Computed values

AlB2-type TaB$_2$ by WC → DOS within ~0.2 eV of E$_F$ 0.323 states/eV per atom, average electron speed at the Fermi level 8.881 10⁵ m/s
AgAl$_3$ in Pm-3m, no. 221 by PBEsol → DOS within ~0.2 eV of E$_F$ 0.344 states/eV per atom, average electron speed at the Fermi level 12.89 10⁵ m/s, Hill shear modulus 23.39 GPa, modulus of elasticity (Hill average) 64.68 GPa, single-crystal elastic constant C11 152.5 GPa, single-crystal elastic constant C12 61.10 GPa
TaSiB2 in R-3m, on the lattice of TaSiC2 by PBE → DOS within ~0.2 eV of E$_F$ 0.479 states/eV per atom, average electron speed at the Fermi level 5.947 10⁵ m/s
CaCd$_2$P$_2$ in P-3m1, no. 164 by PBEsol+D3(BJ) (remark: doubtful: it includes the strain energy of another functional's geometry) → ΔH$_f$ -0.6 eV atom⁻¹
Au$_2$Bi in Fd-3m, no. 227 by PBEsol → density ρ 15.98 g cm⁻³, average distance from each atom to its closest neighbor 2.970 Å, cell length a 7.943 Å, mean bond length between the Bi site and its 16 nearest neighbours 3.330 Å [observed: density = 15.46 g/cm³ (maldonite, synthetic), a = 7.958 Å]
cubic BAs in F-43m by LDA → calculated electronic band gap 1.1 eV [observed: band gap = 1.82 eV (zincblende)]
K2Te in Fm-3m, +2% uniaxial strain along [001] by GW (G0W0@PBE) → calculated electronic band gap 3.6 eV
wurtzite ZnO in P63mc, at 8 GPa by PET-MAD-S 1.6 (machine-learned potential) → cell volume per atom 11 Å³ per atom [observed: ZnO (P63mc) at ambient pressure: volume = 11.90 Å³/atom (293 K, diffraction)]
NaYS$_2$ in R-3m, no. 166 by LDA → single-crystal elastic constant C33 74.59 GPa, single-crystal elastic constant C44 30.55 GPa, ν$_{VRH}$ 0.234, polycrystalline longitudinal elastic wave velocity v$_l$ 5.391 km s⁻¹, polycrystalline transverse sound velocity 3.175 km s⁻¹, Debye temperature from elastic constants 378.5 K
rock-salt ZrN in Fm-3m, -1% biaxial strain in the (001) plane by r2SCAN → cell volume per atom 12 Å³ per atom [observed: unstrained ZrN (Fm-3m): volume = 11.99 Å³/atom (diffraction)]
ZrTiC in R3m by LAK (remark: doubtful: it includes the strain energy of another functional's geometry) → ΔH$_f$ -0.7 eV atom⁻¹
rocksalt BaSe by PBE → cell volume per atom 37 Å³ per atom [observed: volume = 35.94 Å³/atom (diffraction)]
antifluorite Na$_2$Te, (001) plane strained biaxially by -2.4% by WC → cell volume per atom 31 Å³ per atom [observed: unstrained Na2Te (Fm-3m): volume = 32.42 Å³/atom (diffraction)]
zincblende InP in F-43m, no. 216, +1.5% (111) biaxial strain, out-of-plane dimension fixed by GW (G0W0@PBEsol) → calculated minimum direct energy gap 0.906 eV [observed: unstrained InP (sphalerite, F-43m): band gap = 1.35 eV (at Γ)]
zinc-blende GaP in F-43m, -2.25% biaxial strain in the (001) plane, other dimensions held by PBE0@PBE → calculated minimum direct energy gap 3.879 eV [observed: unstrained GaP (zincblende, F-43m): smallest direct gap = 2.78 eV (300 K)]
LaAl$_4$ in I4/mmm, no. 139 by CHGNet 0.3.0 (machine-learned potential) → cell volume per atom 21 Å³ per atom